Simulation summary

| crystal | space group | case | method | remark | ionization potential [eV] | measured |
|---|---|---|---|---|---|---|
| silicon (Si) | - | (111) face, 15.8 Å film with H-terminated surfaces | HSE06 | - | 5.11 | - |
| hexagonal-diamond germanium(11-20) | P63/mmc, #194 | 4.0 Å film with H-terminated surfaces | PBE+rVV10L | - | 5.40 | - |
| orthorhombic Cd2SeTe(100) | Pmn21, #31 | 6.7 Å slab | PBEsol+D3(BJ) | - | 5.64 | - |
| cubic lanthanum trihydride (LaH3) | Fm-3m, #225 | (110) face, 5.9 Å slab | LDA | - | 2.89 | - |
| Al5P3As2 | Imm2 | (100) surface, 7.9 Å film | rSCAN | - | 5.94 | - |
| rhombohedral SiGe(10-10) | R-3m, #166 | 5.7 Å film with H-terminated surfaces | r2SCAN | - | 5.12 | - |
| cadmium telluride (CdTe) | - | (110) face, 13.8 Å slab | PBE | - | 5.22 | ionisation energy = 5.8 eV ((110) face) |
| trigonal In2GaP2Sb(11-20) | P3m1, #156 | 6.4 Å slab | r2SCAN | - | 5.22 | - |
| rutile hafnium oxide(100) | - | 7.3 Å slab | PBE | - | 7.56 | - |
| trigonal BiAlS3 | P3m1, #156 | atomically thin sheet, 2L | LDA | doubtful | 3.98 | - |
| orthorhombic In3PAsSb(100) | Imm2, #44 | 8.7 Å slab | PBEsol | - | 4.70 | - |
| trigonal Rb2PdC2(11-20) | P-3m1, #164 | 8.0 Å slab | r2SCAN | - | 2.63 | - |
| clinopyroxene magnesium metagermanate(001) | C2/c, #15 | 5.1 Å slab | LDA | doubtful: the cells may differ in a second way, such as a distortion that only some of them made, so their differences needn't come from the stated change | 6.77 | - |
| B1 lead telluride(001) | - | 16.1 Å slab | WC | - | 4.55 | PbTe (Fm-3m): ionisation energy = 5 eV (photoemission threshold) |
| zinc-blende tin carbide(110) | - | 10.7 Å film with H-terminated surfaces | PBE | - | 4.53 | - |
| orthorhombic Cd2HgSTe2(010) | Imm2, #44 | 8.9 Å slab | r2SCAN | - | 5.51 | - |